PtNiSi2 (P4mm) | PET-OMat-S (machine-learned potential) | volume: 13.3 Å³ per atom
NbSTe (P63mc) | optB88-vdW | volume: 24.3 Å³ per atom
ScCoPd (Imma) | DFT-PBE | volume: 15.6 Å³ per atom
ordered Ga0.625Al0.375N (Cm), 50% unlike-species pairs, Cm ordering | DFT-PBE | volume: 11.3 Å³ per atom
ordered Sn0.25Ge0.5Si0.25O2 (Pmmn) | DFT-r2SCAN | volume: 9.6 Å³ per atom
RhCo3Ni4Al8 (P4/mmm), uniaxial strain ε = +2.4% along [001] | DFT (LDA) | volume: 11.4 Å³ per atom
Sc5InN6 (P2/m), (001) biaxial strain, ε = +0.8% | DFT-PBEsol | volume: 11.5 Å³ per atom
AlCu (R-3m), uniaxial strain ε = +1.2% along [0001] | PW91 | volume: 13.7 Å³ per atom [measured: unstrained AlCu (C2/m): volume 14.03 Å³/atom (diffraction)]
δ-WN (P-6m2), (0001) biaxial strain, ε = -2.25% | DFT (LDA) | volume: 9.7 Å³ per atom [measured: unstrained WN (P-6m2): volume 10.23 Å³/atom (diffraction)]
ordered PdGe0.5Si0.5 (Pmc21) | PET-OMat-S (machine-learned potential) | volume: 15.9 Å³ per atom
Bi4AsO4I (C2/m), +0.75% uniaxial strain along [100] | PBEsol+D3(BJ) | volume: 19.3 Å³ per atom
ordered CdSn0.25Ge0.25Si0.5N2 (P1) | DFT-PBEsol | volume: 13.0 Å³ per atom
HfV4C2N3 (R3m), at p = 8 GPa | TPSS | volume: 9.2 Å³ per atom
GeF2 (P212121) | DFT (LDA) | volume: 14.1 Å³ per atom [measured: volume 16.73 Å³/atom (diffraction)]
ordered SnS0.5Te0.5 (P4/mmm) | CHGNet 0.3.0 (machine-learned potential) | volume: 28.6 Å³ per atom
HgAs2O6 (P-31m), +2.25% biaxial strain in the (0001) plane | DFT-PBE | volume: 12.5 Å³ per atom [measured: unstrained HgAs2O6 (P-31m): volume 11.28 Å³/atom (293 K, diffraction)]